DFT results

[an estimate of Eu²⁺'s light (r²SCAN+U ΔSCF and a learned potential's force constants, scaled to measurement)] SrGeF6 (space group R-3m): estimated Eem(Eu²⁺, 5d → 4f) = 3.71 eV
[GGA-PBE] rhombohedral RbKSi₂H₆ (space group #160): volume = 18 Å^3/atom
[r²SCAN] cubic Mn₃GeC (space group #221): D_calc = 6.48 g/cm3, cohesive energy per atom = 4.33 eV/atom, total DOS at the Fermi energy = 0.666 per eV per atom
[r²SCAN+rVV10] orthorhombic Lu₃InSe₆ (space group #43): D_calc = 6.98 g/cm3, signed distance to the hull of all other phases (positive above) = 32 meV per atom, cohesive energy per atom = 4.97 eV/atom